formula	symmetry	case	experiment	functional	remark	result
rhombohedral Bi3S4	R-3m	ε_biax = +0.8% in the (0001) plane	-	vdW-DF-cx	-	electronic DOS in a window of about ±0.2 eV centered on the Fermi energy 0.335 states/eV per atom
tetragonal Sr2PbO4	I4/mmm	-	-	DFT-r2SCAN	-	ρ_calc 6.494 g/cc; mean nearest-neighbor separation 2.197 angstrom; unit-cell parameter a 4.246 angstrom; lattice constant c 12.66 angstrom; ⟨d_NN⟩ (Pb site, 6-fold coordination) 2.130 angstrom
triclinic C20H16Br2	P-1	ε_biax = +1.6% in the (001) plane	-	r2SCAN+D3(BJ)	-	energy relative to the unstrained structure 0.288 meV per atom; mean in-plane stress σ_∥ (positive = tensile) 0.303 GPa
orthorhombic PbGeAs2	Fdd2	-	-	DFT-HSE06	-	electronic DOS in a window of about ±0.2 eV centered on the Fermi energy 0.298 states/eV per atom
Sr3NiN3	Cmcm	-	-	MACE-MPA-0 (machine-learned potential)	-	lowest q = 0 optical phonon frequency ν_opt (minus sign if imaginary) 74.99 1/cm
monoclinic In2Ga2STe5	Cm	-	-	PET-OMAD-S (machine-learned potential)	-	Hill-averaged shear modulus G_H 16.17 GPa; isotropic Young's modulus in the Voigt–Reuss–Hill (VRH) scheme 39.61 GPa; ν_VRH 0.225; longitudinal wave speed c_L in a polycrystal 2.862 km/s; transverse wave speed c_T in a polycrystalline solid 1.705 km/s; elastic Debye temperature θ_D 178.8 K
tetragonal Y4FeNi3	I4/mmm	-	-	r2SCAN+rVV10	-	electronic DOS in a window of about ±0.4 eV centered on the Fermi energy 0.697 states/eV per atom
rhombohedral Cd2Pb3S3Se2	R-3m	-	-	DFT-r2SCAN	-	formation energy -0.7 eV/atom
monoclinic KHCl2	P21/m	-	-	DFT-HSE06	-	calculated direct band gap 6.806 eV
monoclinic MoTiSe3Te	Cm	-	-	r2SCAN+rVV10	-	⟨d_NN⟩ (Mo site, 6-fold coordination) 2.589 angstrom
Co3N	P6322	spins alternating (0001) planes	-	v2-sregTM	-	electronic DOS in a window of about ±0.2 eV centered on the Fermi energy 0.944 states/eV per atom; highest spin magnetic moment among all atomic sites 1.134 Bohr magnetons
scheelite-type BaMoO4	I41/a	ε_biax = +3% in the (001) plane	unstrained BaMoO4 (I41/a): volume 16.67 Å³/atom (298 K, diffraction)	DFT-r2SCAN	-	volume 17 Å³ per atom
monoclinic Cs4NiO4	C2/m	-	-	PET-OMat-S (machine-learned potential)	doubtful: it relaxed to a cell whose proportions differ from the given one's by over 8%; without LO-TO splitting	top zone-centre optical mode 546 1/cm
trigonal Mo3MnGa2C2	P3m1	-	-	PET-OMat-S (machine-learned potential)	-	Hill-averaged shear modulus G_H 88.90 GPa; isotropic Young's modulus in the Voigt–Reuss–Hill (VRH) scheme 225.6 GPa; c11 262.2 GPa; c12 93.17 GPa; c13 125.8 GPa; c33 251.8 GPa
orthorhombic CoNiInSb	Pmma	ε_biax = -3% in the (100) plane	-	MACE-MPA-0 (machine-learned potential)	-	energy relative to the unstrained structure 14.08 meV per atom; mean in-plane stress σ_∥ (positive = tensile) -4.168 GPa
cubic SrCaOsH6	F-43m	-	-	DFT-PBEsol	-	formation energy -0.6 eV/atom
chlorothiazide form I (C7H6ClN3O4S2)	-	ε_biax = +0.5% in the (001) plane	unstrained C7H6ClN3O4S2 (P1): volume 11.34 Å³/atom (130 K, diffraction)	rVV10	-	volume 11 Å³ per atom
monoclinic AuTlCl4	C2/m	-	-	PBE0	-	calculated electronic band gap 3.2 eV
trigonal Hf2Pt2S3Se5	P3m1	-	-	DFT (LDA)	doubtful: it includes the strain energy of another functional's geometry	formation energy -1.0 eV/atom
SnMoS4	-	nanosheet, biaxial strain ε_∥ = +3.2%	-	DFT-HSE06	-	EA 6.0 eV
γ-TeO2	-	-2% uniaxial deformation along [001]	unstrained TeO2 (alpha-TeO2 (paratellurite), P41212): smallest direct gap 3.79 eV (powder, diffuse reflectance spectroscopy)	DFT-HSE06	-	calculated direct band gap 4.520 eV; median ħω of optical transitions 8.214 eV; energy relative to the unstrained structure 0.902 meV per atom; applied uniaxial stress (σ > 0 for tension) -0.850 GPa
L12 TiIr3	Pm-3m	at 6 GPa	TiIr3 (Pm-3m) at ambient pressure: volume 14.36 Å³/atom (diffraction)	MS-B86bl	-	volume 14 Å³ per atom
cubic Mn3Ga	Fm-3m	-	-	BEEF-vdW	not the ground state; doubtful	volume 12 Å³ per atom
orthorhombic NbV2CrN4	Cmmm	-	-	DFT-HSE06	doubtful: the average over energy may be far from the value at the Fermi level itself, and can even change the other way	electronic DOS in a window of about ±0.2 eV centered on the Fermi energy 0.156 states/eV per atom; near-E_F spin polarization -52.77 %
monoclinic TiTa2VS8	P2/m	-	-	rVV10	-	volume 20 Å³ per atom
trigonal HfVSe3Te	P3m1	lattice fixed to that of HfTaSe3Te	-	rVV10	-	mean nearest-neighbor separation 2.657 angstrom; ⟨d_NN⟩ (V site, 6-fold coordination) 2.666 angstrom
CrIrPd6	P4/mmm	-	-	PET-OMat-S (machine-learned potential)	-	lowest q = 0 optical phonon frequency ν_opt (minus sign if imaginary) 67.74 1/cm
hexagonal NbB2	P63/mmc	-	-	LDA (VWN)	-	electronic DOS in a window of about ±0.4 eV centered on the Fermi energy 0.123 states/eV per atom
monoclinic C2H6Mg	P21/c	-	-	HSE06+D3(BJ)	-	electron effective mass m* 0.47 m_0
Nb2O5	P-1	at 16 GPa	-	AK13	-	direction-averaged hole mass m_h (harmonic mean) 1.266 m_0
tetragonal SmNiRuGe2	I-4m2	at p = 4.5 GPa	-	DFT-r2SCAN	doubtful: the cells may be in different spin or electronic states, so their differences needn't come from the stated change	volume 17 Å³ per atom
cubic ZrCu3S4	P-43m	-1.5% biaxial (001) strain at constant perpendicular cell length	-	DFT-r2SCAN	-	mean nearest-neighbor separation 2.386 angstrom; d_min(Cu–first shell) 2.384 angstrom; d_max from Cu to its first coordination shell 2.385 angstrom